Computed values

| formula | symmetry | theory | remark | result | experiment |
|---|---|---|---|---|---|
| spinel MgCr$_2$O$_4$ | - | r2SCAN+U | - | calculated minimum direct band gap 3.25 eV | MgCr2O4 (Fd-3m): band gap = 3.1 eV (nanostructure) |
| PS2F | Pnna | hybrid DFT (HSE06) | - | calculated minimum direct band gap 3.06 eV; bandgap calculated with spin–orbit coupling (SOC) 2.85 eV | - |
| LiSrLa$_3$FeO$_8$ | Amm2 | hybrid DFT (HSE06) | - | calculated minimum direct band gap 3.23 eV | - |
| Cs2Cu2HfTe4 | C222 | hybrid DFT (HSE06) | - | calculated minimum direct band gap 2.47 eV; bandgap calculated with spin–orbit coupling (SOC) 1.96 eV; calculated direct gap E$_g$,dir with spin-orbit coupling included 2.39 eV | - |
| NaClF$_2$ | P6$_3$/mmc | hybrid DFT (HSE06) | - | calculated minimum direct band gap 4.20 eV; bandgap calculated with spin–orbit coupling (SOC) 4.16 eV | - |
| Rb$_2$ThSnTe$_4$ | P2/m | hybrid DFT (HSE06) | - | calculated minimum direct band gap 1.54 eV; bandgap calculated with spin–orbit coupling (SOC) 1.30 eV; calculated direct gap E$_g$,dir with spin-orbit coupling included 1.48 eV | - |
| DyLuCu$_2$O$_2$Se$_2$ | P4mm | hybrid DFT (HSE06) | 4f levels left out | calculated minimum direct band gap 2.28 eV | - |
| Cs2BaCd2O4 | C2/m | hybrid DFT (HSE06) | - | calculated minimum direct band gap 2.87 eV; bandgap calculated with spin–orbit coupling (SOC) 2.80 eV | - |
| UCs2Se2Br2 | I4/mmm | hybrid DFT (HSE06) | - | calculated minimum direct band gap 2.05 eV | - |
| Ba4NpSe6 | R-3c | r2SCAN+rVV10 | - | calculated minimum direct band gap 1.22 eV; bandgap calculated with spin–orbit coupling (SOC) 1.15 eV | - |
| RbCuCl$_3$ | Pbcn | r2SCAN+rVV10 | - | calculated minimum direct band gap 1.00 eV | - |
| Cu$_2$InF$_6$ | Pnnm | hybrid DFT (HSE06) | - | calculated minimum direct band gap 0.55 eV | - |
| SrCrNpO$_6$ | P$\bar{3}$1c | hybrid DFT (HSE06) | - | calculated minimum direct band gap 2.62 eV | - |
| HfCaRb2Te4 | P2/m | hybrid DFT (HSE06) | - | calculated minimum direct band gap 1.00 eV; bandgap calculated with spin–orbit coupling (SOC) 0.78 eV; calculated direct gap E$_g$,dir with spin-orbit coupling included 0.78 eV | - |
| Fr$_2$KGdBr$_6$ | Fm$\bar{3}$m | hybrid DFT (HSE06) | - | calculated minimum direct band gap 5.37 eV; bandgap calculated with spin–orbit coupling (SOC) 5.14 eV | - |
| BaCuCrF$_7$ | Cc | hybrid DFT (HSE06) | - | calculated minimum direct band gap 4.33 eV | - |